Task: estimate the MS2 result for α-LiBO₂.
Answer: cell parameter a 5.778 Å, b 4.344 Å, c 6.443 Å and β 114.00 deg
In experiments on it, a = 5.853, b = 4.346 Å (monoclinic, infinite BO2 chains, single crystal, P2_1/c setting, single-crystal XRD, on the paper's own axes).